Computed values

Q: What does DFT-PBEsol give for Na2HgSn(110) surface (F-43m) (5.1 Å thick layer) (remark: doubtful)?
A: The DOS within ~0.2 eV of E_F is 0.162 states/eV per atom.

Task: estimate the DFT-PBEsol result for InSn(010) surface (C2/m) (4.9 Å thick layer) (remark: doubtful: the k-mesh, or the interpolation on it, may be too coarse).
Answer: DOS within ~0.2 eV of E_F 0.542 states/eV per atom

Task: estimate the PW91 result for the (11-20) surface plane of Nb2C (diniobium carbide) (P-3m1) (7.8 Å thick layer).
Answer: DOS within ~0.2 eV of E_F 0.618 states/eV per atom

Task: estimate the DFT-r2SCAN result for Ru2Cu3Al5 (C2/m).
Answer: DOS within ~0.2 eV of E_F 0.364 states/eV per atom

Q: What does DFT-PBE give for the (110) surface plane of Cu (copper) (Fm-3m) (7.5 Å thick layer) (remark: doubtful)?
A: The DOS within ~0.2 eV of E_F is 0.326 states/eV per atom.

Task: estimate the SCAN result for Lu2Pd2In (P4/mbm) (remark: doubtful).
Answer: DOS within ~0.2 eV of E_F 0.496 states/eV per atom

Q: What does DFT-PBE give for orthorhombic manganese phosphide (Pnma)?
A: The DOS within ~0.2 eV of E_F is 0.529 states/eV per atom, the near-E_F spin polarization is -48.76 % and the maximum site-projected spin moment is 1.481 μB.
In experiments on MnP (Pnma), the ordered moment is 1.29 μB (for Mn).

Q: What does rev-vdW-DF2 give for ZrSnS2Se2 (P2/m)?
A: The DOS within ~0.2 eV of E_F is 0.238 states/eV per atom.

Q: What does DFT-PBEsol give for the (100) surface of BaAl4 (I4/mmm) (13.7 Å film) (remark: doubtful)?
A: The DOS within ~0.2 eV of E_F is 0.393 states/eV per atom.

Q: What does DFT-PBE give for Nb3VN4 (P-6m2)?
A: The DOS within ~0.2 eV of E_F is 0.147 states/eV per atom.

Q: What does DFT-PBE give for Ti2CN (R-3m)?
A: The DOS within ~0.2 eV of E_F is 0.337 states/eV per atom and the average v_F is 5.905 10⁵ m/s.

Task: estimate the DFT-PBEsol result for W2Co2CSe(100) surface (Pmn21) (3.8 Å thick layer).
Answer: DOS within ~0.2 eV of E_F 0.901 states/eV per atom

Q: What does WC give for B2 NiMn(110) surface (16.3 Å thick layer)?
A: The DOS within ~0.2 eV of E_F is 0.645 states/eV per atom, the near-E_F spin polarization is -41.90 % and the maximum site-projected spin moment is 3.765 μB.

Task: estimate the PW91 result for LaNiSi (I41md).
Answer: DOS within ~0.2 eV of E_F 0.784 states/eV per atom

Q: What does DFT-PBE give for IrPt4 (I4/m)?
A: The DOS within ~0.2 eV of E_F is 1.633 states/eV per atom.

Task: estimate the SCAN result for AlIn (P4/mmm).
Answer: DOS within ~0.2 eV of E_F 0.408 states/eV per atom and average v_F 15.19 10⁵ m/s

Q: What does DFT-PBEsol give for MoSiO4(100) surface (Cmmm) (12.7 Å thick layer)?
A: The DOS within ~0.2 eV of E_F is 0.179 states/eV per atom.

Task: estimate the DFT-PBE result for the (100) surface of HfNi2Si2 (I4/mmm) (5.6 Å film).
Answer: DOS within ~0.2 eV of E_F 0.744 states/eV per atom

Task: estimate the WC result for CeRh2P2 (P4/nmm).
Answer: DOS within ~0.2 eV of E_F 0.916 states/eV per atom

Q: What does DFT (LDA) give for the (010) surface of Pt2GeSi (Pmc21) (6.1 Å film)?
A: The DOS within ~0.2 eV of E_F is 0.553 states/eV per atom.

Task: estimate the DFT (LDA) result for body-centered tetragonal indium(100) surface (10.1 Å thick layer) (remark: doubtful).
Answer: DOS within ~0.2 eV of E_F 0.561 states/eV per atom

Q: What does DFT-PBEsol give for Ga3SbS4(100) surface (I4/mmm) (8.1 Å thick layer) (remark: doubtful)?
A: The DOS within ~0.2 eV of E_F is 0.410 states/eV per atom.

Task: estimate the DFT-PBE result for MnZn(110) surface (Pm-3m) (8.3 Å thick layer).
Answer: DOS within ~0.2 eV of E_F 0.889 states/eV per atom, near-E_F spin polarization -59.96 % and maximum site-projected spin moment 3.307 μB

Q: What does r2SCAN+SOC give for HfTa2C3(001) surface (I4/mmm) (6.7 Å thick layer) (remark: doubtful)?
A: The DOS within ~0.2 eV of E_F is 0.235 states/eV per atom.